compound, space group, case, functional, remark, heat of formation [eV per atom], experimental value
cubic scandium tin telluride Sc4SnTe3, Pm-3m, -, HSE06, doubtful: it includes the strain energy of another functional's geometry, -1.15, -
hexagonal strontium zinc silicide SrZnSi, P-6m2, -, RPA@r2SCAN, doubtful: it includes the strain energy of another functional's geometry, -0.43, -
tetragonal thallium sodium lanthanum fluoride Tl2NaLaF6, I4/m, -, HSE06, doubtful: it includes the strain energy of another functional's geometry, -2.96, -
VGaF3, Pm-3m, -, r2SCAN, -, -2.41, -
tetragonal CSi4, I4_1/amd, -, PET-OMAD-S (machine-learned potential), -, 0.20, -
Zr2AlO, P63/mmc, -, r2SCAN+rVV10, -, -1.58, -
orthorhombic niobium nickel silicide NbNiSi, Imm2, -, r2SCAN, -, -0.69, -
Cu3Au-type Pt3V, -, -, r2SCAN+rVV10, -, -0.52, Pt3V (I4/mmm): formation enthalpy = -110 kJ/mol (direct synthesis calorimetry at 1473 K)
ZrAl6, Fm-3m, -, LDA, -, -0.21, -
TiRuPtZn, F-43m, -, MACE-MPA-0 (machine-learned potential), -, -0.64, -
AlB2N3, P-3m1, -, optB88-vdW, doubtful: it includes the strain energy of another functional's geometry, -0.69, -
tetragonal lanthanum titanium boride LaTi2B2, I4/mmm, -, PET-OMat-S (machine-learned potential), -, -0.11, -
C5H2BrI2N, P21/c, -, SevenNet-l3i5+D3(BJ) (machine-learned potential), -, 0.05, -
Zr4ZnCdC2, P-6m2, -, r2SCAN-L, doubtful: it includes the strain energy of another functional's geometry, -0.60, -
La3RhZn3Sn2, P-62m, -, PBEsol, -, -0.63, -
cubic Pt7Ag intermetallic, Fm-3m, -, MACE-MPA-0 (machine-learned potential), -, 0.00, -
trigonal potassium silver thallium selenide KAg2TlSe2, P-3m1, -, PBEsol, -, -0.44, -
MgCdGe2As4, C2, C2 order, PBEsol, -, -0.14, -
monoclinic CoNi2Cu3Al6 intermetallic, Pm, -, r2SCAN+rVV10, doubtful: it includes the strain energy of another functional's geometry, -0.44, -
rhombohedral gold bismuth sulfide AuBiS2, R-3m, -, r2SCAN, -, -0.09, -
monoclinic ordered Ge0.5Sn0.5S0.5Te0.5, P2/m, -, PBEsol, -, -0.22, -
LaAu3Al2, P6/mmm, -, MS-PBEl, -, -0.74, -
tetragonal RuCuCo2Al4 intermetallic, I4/mmm, -, PBEsol, -, -0.54, -
trigonal CoNiIr intermetallic, P3m1, -, r2SCAN-L, doubtful: it includes the strain energy of another functional's geometry, 0.08, -